## triclinic NiCoMo₄W₄ (#1)
PET-OMat-S (machine-learned potential) results
cell volume per atom: 15 Å3/atom

## rhombohedral As₃Se₄ (#166)
r²SCAN+D3(BJ) results
cell volume per atom: 23 Å3/atom

## Pb4SnSeTe4 (R-3m)
r²SCAN results
cell volume per atom: 33 Å3/atom

## orthorhombic SnGe₅ (#36)
GGA-PBEsol results
cell volume per atom: 25 Å3/atom

## SrCa3O12 (C2)
MACE-MPA-0 (machine-learned potential) results
cell volume per atom: 13 Å3/atom

## tetragonal CoSc₂Mg₂ (#139)
PET-OMat-S (machine-learned potential) results
cell volume per atom: 20 Å3/atom

## Eu2Ca4Sn3Pb5 (C2)
MACE-MPA-0 (machine-learned potential) results
cell volume per atom: 33 Å3/atom

## monoclinic Cd₂Rb₂SSe₂ (#12)
r²SCAN+D3(BJ)-ATM results
cell volume per atom: 31 Å3/atom

## VTiSi4 (F222)
SevenNet-l3i5 (machine-learned potential) results
cell volume per atom: 13 Å3/atom

## B2AsP (P-4m2)
GFN1-xTB (tight binding) results
cell volume per atom: 13 Å3/atom

## monoclinic Cu₃CoPt₂Ti₂ (#6)
PET-OMat-S (machine-learned potential) results
cell volume per atom: 14 Å3/atom

## monoclinic ScY₂LaO₆ (#8)
r²SCAN results
cell volume per atom: 14 Å3/atom

## monoclinic CuPt₅PdCo₄Fe (#6)
HISS results
remark: doubtful: the cell isn't fully relaxed
cell volume per atom: 14 Å3/atom

## monoclinic Al₃Y₂S₆ (#5)
GGA-PBEsol results
cell volume per atom: 20 Å3/atom

## SrPb2V2O8 (R-3m)
PET-MAD-S 1.6+D3(BJ) (machine-learned potential) results
cell volume per atom: 14 Å3/atom

## orthorhombic Cu₂AuPd₂ (#63)
GGA-PBEsol results
cell volume per atom: 14 Å3/atom

## cubic BaSiF₆ (#225)
r²SCAN+D4+SOC results
cell volume per atom: 20 Å3/atom
measured: BaSiF6 (R-3m): volume = 13.08 Å³/atom (diffraction)

## trigonal InSiO₃ (#162)
GGA-PBEsol results
cell volume per atom: 13 Å3/atom

## orthorhombic BiCa₂SbSe₄F₂ (#74)
SevenNet-l3i5+D3(BJ) (machine-learned potential) results
cell volume per atom: 23 Å3/atom

## Mn3IrRhSe8 (Cm)
GGA-PBEsol results
remark: not the ground state
cell volume per atom: 21 Å3/atom

## orthorhombic Sn₂SrBa₃O₈ (#38)
GGA-PBEsol results
cell volume per atom: 16 Å3/atom

## PtAuAg10 (Cm)
GGA-PBEsol results
cell volume per atom: 17 Å3/atom

## tetragonal GaIn₅Co₈Ru₂ (#139)
GGA-PBEsol results
cell volume per atom: 14 Å3/atom

## rhombohedral CrCl₃ (#148)
rev-vdW-DF2 results
cell volume per atom: 22 Å3/atom
measured: CrCl3 (P3212): volume = 22.60 Å³/atom (diffraction)